DFT results

Task: estimate the LAK result for Sb$_{2}$SeTe$_{2}$ in C2/m, no. 12.
Answer: theoretical band gap 0.34 eV
Experimentally, Sb2SeTe2 (alloy, R-3m) has a band gap of 0.24 eV (300 K, infrared transmission).

Task: estimate the DFT-r2SCAN result for a (010)-oriented RuSiTa surface in Pnma, no. 62 (5.8 Å film).
Answer: density of states within about 0.2 eV of the Fermi level 0.857 states/eV per atom

Q: What does DFT-PBEsol give for Al substituting for Ge in GeSi11 in R3 (1 in 4) (remark: doubtful)?
A: The substitution energy is 0.75 eV.

Q: What does HISS give for a (100)-oriented CaO$_{8}$Ti$_{2}$W surface in C2/m, no. 12 (10.5 Å film) (remark: doubtful: it includes the strain energy of another functional's geometry)?
A: The surface energy is 0.66 J/m2.

Task: estimate the BEEF-vdW result for the (110) surface of Hf2RuRh in Fm-3m (6.8 Å film).
Answer: work function 4.36 eV

Q: What does DFT (LDA) give for a (110)-oriented LiSe$_{2}$Tl surface in I$\bar{4}$2d, no. 122 (10.5 Å film)?
A: The electron affinity is 4.76 eV.

Q: What does DFT-PBEsol give for Fe substituting for Ni in MgNi2P2 in I4/mmm (1 in 10)?
A: The density of states within about 0.4 eV of the Fermi level is 0.455 states/eV per atom.

Task: estimate the rVV10 result for Y substituting for W in 2H-WS2 in P63/mmc (1 in 8).
Answer: substitution energy 0.79 eV

Task: estimate the DFT-PBEsol result for a Bi dopant on a Sb site in B2 SbU (1 in 16).
Answer: substitution energy 0.65 eV

Q: What does HSEsol give for a Li dopant on a Mg site (4-fold site) in Ag$_{4}$Mg$_{6}$Y in P$\bar{6}$m2, no. 187 (1 in 18)?
A: The density of states within about 0.4 eV of the Fermi level is 0.359 states/eV per atom.

Task: estimate the DFT-HSE06 result for a (10$\bar{1}$0)-oriented AgAl$_{5}$ surface in P$\bar{3}$m1, no. 164 (12.4 Å film).
Answer: theoretical band gap 0.00 eV

Task: estimate the HISS+SOC result for a (100) slab of Al$_{2}$Au$_{2}$Sr (about 9 Å thick (on the ordered crystal's own axes)).
Answer: density of states within about 0.2 eV of the Fermi level 0.454 states/eV per atom

Task: estimate the PET-OMat-S (machine-learned potential) result for Nb$_{2}$Pt$_{5}$Ta$_{2}$ in Immm, no. 71.
Answer: formation energy -0.52 eV/atom

Task: estimate the PET-OMat-S (machine-learned potential) result for a (11$\bar{2}$0)-oriented Ga$_{3}$InP$_{3}$Sb surface in P3m1, no. 156 (8.1 Å film).
Answer: surface energy 0.43 J/m2

Q: What does DFT-r2SCAN give for Sr6Al3GaAs8 in P1?
A: The volume is 27.0 Å³/atom.

Task: estimate the DFT-r2SCAN result for a Cd dopant on a Mn site in orthorhombic perovskite LaMnO$_{3}$ (1 in 8).
Answer: theoretical widest gap near the Fermi level 0.364 eV and theoretical gap between filled and empty levels 0.000 eV
In the lab, undoped LaMnO3 (orthorhombic perovskite, Pnma) shows a band gap of 1.3 eV.

Q: What does DFT-HSE06 give for CdCl$_{2}$OPb in P2$_{1}$/c, no. 14?
A: The theoretical band gap is 4.45 eV.

Q: What does rVV10 give for a Cu dopant on a Sn site in Bi$_{2}$GeSnTe$_{5}$ in R3m, no. 160 (1 in 4)?
A: The theoretical widest gap near the Fermi level is 0.370 eV and the theoretical gap between filled and empty levels is 0.000 eV.

Q: What does DFT-HSE06 give for a (001)-oriented ordered CaSe$_{0.8}$Te$_{0.2}$ surface in I4/m, no. 87 (6.0 Å film)?
A: The theoretical band gap is 3.30 eV.

Task: estimate the DFT-PBEsol result for a (100)-oriented MoTaW surface in Fmm2, no. 42 (6.4 Å film).
Answer: surface energy 3.87 J/m2

Task: estimate the r2SCAN+D3(BJ)-ATM result for a Nb dopant on a Mo site in a sheet of MoTe$_{2}$ (1 in 12).
Answer: theoretical widest gap near the Fermi level 1.105 eV and theoretical gap between filled and empty levels 0.000 eV

Q: What does DFT-PBEsol give for a (100) slab of Pt$_{2}$RhZn (about 8 Å thick ({110} on the underlying tetragonal axes), with Pd for the outermost Pt)?
A: The work function is 4.88 eV.

Task: estimate the rVV10 result for a 2D form of SeTeW in C2/m, no. 12 (2 layers).
Answer: density of states within about 0.2 eV of the Fermi level 0.288 states/eV per atom

Task: estimate the DFT-HSE06 result for Mg2AgGaS4 in I-42m.
Answer: formation energy -1.10 eV/atom

Q: What does r2SCAN50 give for As$_{3}$H$_{4}$K$_{4}$P in P1, no. 1?
A: The theoretical band gap is 4.54 eV.

Task: estimate the DFT-PBEsol result for a Cr dopant on a Sn site in tetragonal rutile O$_{2}$Sn (1 in 8).
Answer: net spin moment of the cell 2 μB and largest spin moment on one atom 1.768 μB

Task: estimate the PBEsol+D3 result for the (100) surface of MgGa2GeN4 in I-42m (6.9 Å film) (remark: doubtful: it includes the strain energy of another functional's geometry).
Answer: surface energy 3.48 J/m2

Task: estimate the DFT-PBEsol result for a neutral Ga vacancy (3-fold site) in Sr2Au3Ga6 in P31m (33-atom cell, from the pure elements).
Answer: formation energy 1.35 eV

Q: What does rev-vdW-DF2 give for a Ta dopant on a Sn site in 2H-S$_{2}$Sn (1 in 9) (remark: doubtful)?
A: The substitution energy is -1.25 eV.

Task: estimate the DFT-r2SCAN result for AlAuMg$_{2}$ in Fmmm, no. 69.
Answer: lattice constant a 5.837 Å, lattice constant b 5.796 Å, lattice constant c 8.350 Å, density 6.409 g/cm³, mean distance to the nearest neighbour 2.898 Å and mean distance from Mg to its 12 nearest neighbours 2.923 Å

Task: estimate the DFT-r2SCAN result for a Li dopant on a Pd site (next to 4 Au, 7 Pd and 1 W) in AuPd$_{4}$W in Pmmm, no. 47 (1 in 24).
Answer: density of states within about 0.4 eV of the Fermi level 0.540 states/eV per atom

Q: What does DFT-PBEsol give for the (100) surface of AgSbS2 in Pnma (9.3 Å film)?
A: The theoretical band gap is 0.81 eV.
Measurements on bulk AgSbS2 (miargyrite, monoclinic, Cc) find a band gap of 1.72 eV (powder, diffuse reflectance spectroscopy).